Calculations on ZnLa [No. 221] (on the lattice of MgLa) with PBEsol yield an elastic stiffness coefficient c44 of 23.46 GPa, a direction-averaged Drude plasma frequency of 4.066 eV, an orientationally averaged ρλ figure of merit of 13.45 10⁻¹⁶ Ω m², a ν (Hill average) of 0.180, a longitudinal wave speed cL in a polycrystal of 2.995 km s⁻¹ and a polycrystalline transverse sound velocity of 1.871 km s⁻¹.

With revPBE, we obtain for A15 Nb3Sn [No. 223] an E_form of -0.13 eV/atom. As measured, NbSn0.3333 (alloy, Pm-3n) has a formation enthalpy of -21.59 kJ/mol (298 K, Knudsen effusion mass spectrometry at high temperature).

With PBEsol, we obtain for AgTiS2 [No. 164] an E_form of -0.93 eV/atom.

Calculations on MoTaW2 [No. 123] (on the lattice of TiTaW2) with PBE yield a mean density of states in a window of roughly ±0.2 eV centred on EF of 0.386 states/eV per atom and an average Fermi velocity of 7.577 10⁵ m/s.

With PBEsol, we obtain for ordered Sc0.5Al0.5N [No. 166] a lowest Γ-point phonon frequency excluding acoustic modes (imaginary reported as negative) of 217.2 cm⁻¹, a mean high-frequency relative permittivity of 8.046, a n_avg (long-wavelength limit, mean over directions) of 2.837 and a birefringence (ne − no) of -0.026.

With HSE06@PBE, we obtain for zinc-blende BeSe (at 12 GPa) a computed VBM–CBM gap of 3.16 eV. When BeSe (F-43m) at ambient pressure is measured, the band gap is 4.2 eV.

With rev-vdW-DF2, we obtain for Ti3Sb [Pm-3n] a mean density of states in a window of roughly ±0.2 eV centred on EF of 1.668 states/eV per atom.

With r2SCAN, we obtain for fluorite CdF2 [Fm-3m] (+0.8% biaxial strain in the (001) plane) (remark: doubtful) a hole conductivity effective mass (directional harmonic mean) of 2.707 m₀.

With PBEsol, we obtain for Sc2GaN3 [No. 71] a ρ of 5.247 g cm⁻³, an avg. NN distance rNN of 2.168 Å, a lattice parameter a of 3.108 Å, a lattice parameter b of 4.459 Å, a unit cell dimension c of 9.210 Å and a mean Ga-site bond distance (CN = 6) of 2.181 Å.

Calculations on α-GaN (+1.5% biaxial strain in the (0001) plane) with PBEsol (remark: doubtful) yield an avg. in-plane stress (+ = tension) of 5.766 GPa.

Calculations on Ti2AlC MAX phase [P63/mmc] (+1.5% biaxial strain in the (0001) plane) with CHGNet 0.3.0 (machine-learned potential) yield an atomic volume of 14.2 Å³/atom.

With PBE, we obtain for LuC2 [I4/mmm] (on the lattice of YC2) a mean density of states in a window of roughly ±0.2 eV centred on EF of 0.248 states/eV per atom and an average Fermi velocity of 9.633 10⁵ m/s.